Computed values

[r2SCAN meta-GGA] In8P5Sb3 (Pm): a = 8.724 Å, length of lattice vector b = 4.343 Å, unit-cell edge length c = 12.30 Å
[r2SCAN meta-GGA] MgZnO2 (P4/nmm, No. 129): a = 2.998 Å, unit-cell edge length c = 8.472 Å
[HSE06 hybrid DFT] Ag2CdO4 (C2/c, No. 15), Hg on the Cd site (Hg_{Cd}), sublattice concentration 1/4: a = 5.925 Å, unit-cell edge length c = 9.998 Å, average distance from the dopant site to its 8 nearest neighbors = 2.507 Å, change in average atomic volume = 0.822 %
[r2SCAN meta-GGA] potassium triniobate (P21/m, No. 11): a = 3.797 Å, length of lattice vector b = 8.956 Å, unit-cell edge length c = 10.84 Å
[r2SCAN meta-GGA] Co2AlSi2 (P-3m1, No. 164), Sn on the Co site (Sn_{Co}), sublattice concentration 1/12: a = 3.976 Å, unit-cell edge length c = 4.627 Å, average distance from the dopant site to its 11 nearest neighbors = 2.692 Å, change in average atomic volume = 5.296 %
[r2SCAN meta-GGA] Ge6Si5C3 (Cm, No. 8): a = 25.69 Å, length of lattice vector b = 3.586 Å, unit-cell edge length c = 5.154 Å
[DFT (PBEsol)] delafossite LaCuO2, Pt on the Cu site (Pt_{Cu}), sublattice concentration 1/8: a = 3.838 Å, unit-cell edge length c = 16.77 Å, average distance from the dopant site to its 2 nearest neighbors = 1.913 Å, change in average atomic volume = 0.625 %
[r2SCAN meta-GGA] Zr4Bi3 (I-43d), Sn substituting for Bi, 1 in 12: a = 8.811 Å, average distance from the dopant site to its 8 nearest neighbors = 2.996 Å, change in average atomic volume = -0.463 %
[r2SCAN meta-GGA] Ba2LaTaO6 (R-3, No. 148), P on the O site (P_{O}), sublattice concentration 1/18: a = 6.141 Å, unit-cell edge length c = 15.28 Å, ⟨dNN⟩ at the dopant site = 2.579 Å, change in average atomic volume = 3.897 %
[r2SCAN meta-GGA] Mg3V2O8 (R-3m): a = 5.992 Å, unit-cell edge length c = 13.73 Å
[r2SCAN meta-GGA] Sr3ScFe2O9 (P-3m1), La substituting for Sr (site 2 of 2), 1 in 9: a = 5.504 Å, unit-cell edge length c = 6.743 Å, average distance from the dopant site to its 12 nearest neighbors = 2.711 Å, change in average atomic volume = 0.650 %
[r2SCAN meta-GGA] Cd3ZnS3Se (Amm2, No. 38), In on the Zn site (In_{Zn}), sublattice concentration 1/4: a = 4.150 Å, length of lattice vector b = 8.286 Å, unit-cell edge length c = 11.75 Å, average distance from the dopant site to its 4 nearest neighbors = 2.639 Å, change in average atomic volume = 2.521 %
[r2SCAN meta-GGA] Y2CuGa (P4/mmm, No. 123), Sn on the Ga site (Sn_{Ga}), sublattice concentration 1/8: a = 3.504 Å, unit-cell edge length c = 7.202 Å, average distance from the dopant site to its 14 nearest neighbors = 3.336 Å, change in average atomic volume = 1.109 %
[DFT (PBEsol)] tin(IV) sulfide (I41/amd, No. 141): a = 7.326 Å, unit-cell edge length c = 10.35 Å
[DFT (PBEsol)] SrCuO2 (P21/m, No. 11): a = 3.583 Å, length of lattice vector b = 3.911 Å, unit-cell edge length c = 8.243 Å, ρ_calc = 5.394 g/cm^3, average nearest-neighbor distance = 2.030 Å, average distance d_avg from Sr to the 7 nearest atoms = 2.600 Å; vs expt.: SrCuO2 (Cmcm): density = 5.32 g/cm³ (single crystal, X-ray density)
[r2SCAN meta-GGA] Cs2TaClBr5 (I4mm, No. 107), S on the Cl site (S_{Cl}), sublattice concentration 1/4: a = 7.626 Å, unit-cell edge length c = 10.84 Å, ⟨dNN⟩ at the dopant site = 2.196 Å, change in average atomic volume = 0.341 %
[r2SCAN meta-GGA] InAl2N2P (Cm, No. 8), O on the N site (O_{N}) (site 3 of 4), sublattice concentration 1/12: a = 12.78 Å, length of lattice vector b = 3.502 Å, unit-cell edge length c = 8.288 Å, average distance from the dopant site to its 4 nearest neighbors = 2.118 Å, change in average atomic volume = 0.840 %
[HSE06 hybrid DFT] Si2CN4 (Aea2, No. 41): a = 7.362 Å, length of lattice vector b = 5.485 Å, unit-cell edge length c = 4.858 Å; vs expt.: a = 5.44, b = 13.58, c = 4.81 Å (powder, diffraction, on the paper's own axes)
[r2SCAN+D3(BJ)] TaWS2Te2 (P-6m2, No. 187), Sb on the Te site (Sb_{Te}), sublattice concentration 1/8: a = 3.395 Å, unit-cell edge length c = 13.21 Å, average distance from the dopant site to its 3 nearest neighbors = 2.780 Å, change in average atomic volume = -0.674 %
[r2SCAN meta-GGA] Ga6AlAs5Sb2 (R3m, No. 160), Ge on the Al site (Ge_{Al}), sublattice concentration 1/4: a = 4.124 Å, unit-cell edge length c = 70.36 Å, average distance from the dopant site to its 4 nearest neighbors = 2.643 Å, change in average atomic volume = 0.448 %
[r2SCAN meta-GGA] ZrSn3S4Se4 (C2/m, No. 12), As on the S site (As_{S}) (next to 3 Sn), x_As = 25%: a = 13.39 Å, length of lattice vector b = 7.577 Å, unit-cell edge length c = 7.744 Å, average distance from the dopant site to its 3 nearest neighbors = 2.703 Å, change in average atomic volume = 1.535 %
[r2SCAN meta-GGA] Ba4PdAg3 (Pmm2, No. 25), In on the Pd site (In_{Pd}), sublattice concentration 1/4: a = 4.667 Å, length of lattice vector b = 4.920 Å, unit-cell edge length c = 12.40 Å, average distance from the dopant site to its 2 nearest neighbors = 2.957 Å, change in average atomic volume = 2.090 %
[r2SCAN meta-GGA] TiTaIr2 (P4/mmm, No. 123): a = 2.919 Å, unit-cell edge length c = 7.194 Å
[r2SCAN meta-GGA] CoPt (R3m, No. 160): a = 2.679 Å, unit-cell edge length c = 51.86 Å, ρ_calc = 15.70 g/cm^3, average nearest-neighbor distance = 2.568 Å, shortest interatomic distance d_min = 2.454 Å; vs expt.: CoPt (P4/mmm): density = 15.5 g/cm³